In3Hg2Ag3Te8 [P-4] / r2SCANh / computed band gap E_g: 0.7 eV
TaGaSrO5 [C2/c] / r2SCANh / computed band gap E_g: 5.1 eV
CuLuS2 [P3m1] / r²SCAN / computed band gap E_g: 1.6 eV
Ag2KSbS4 [I-42m] / HSE06 / computed band gap E_g: 1.4 eV
MgTe3O8 [C2/c] / HSE06 / computed band gap E_g: 3.8 eV
Na2SnF6 (sodium hexafluorostannate) [P42/mnm] / r2SCAN0 / computed band gap E_g: 9.2 eV
In5KS8 [Cm] / r2SCAN+rVV10 / computed band gap E_g: 1.9 eV
CdAg2SiSe3S [Cm] / HSE06 / computed band gap E_g: 1.5 eV
Bi3SbO7 [P-1] / HSE06 / computed band gap E_g: 3.5 eV [measured: band gap = 2.71 eV (powder, UV-vis diffuse reflectance)]
NiMn2Ti3P6O24 [R3] / r2SCAN+U / computed band gap E_g: 2.5 eV
As2S5 (arsenic pentasulfide) [P21/c] / evGW0 / computed band gap E_g: 3.5 eV [measured: As2S5 (amorphous): optical gap = 2.2 eV (optical absorption edge)]
TaMgB4 [P6/mmm] / r²SCAN / computed band gap E_g: 0.0 eV
CuTaO3 [C2/m] / HSE06 / computed band gap E_g: 2.9 eV [measured: CuTaO3 (R-3c): band gap = 2.23 eV (powder, diffuse reflectance)]
ilmenite-type TlSbO3 [R-3] / HSE06 / computed band gap E_g: 3.3 eV
W2VTi [Immm] / r²SCAN / computed band gap E_g: 0.0 eV
W2Bi3AsO12 [P1] / HSE06 / computed band gap E_g: 3.4 eV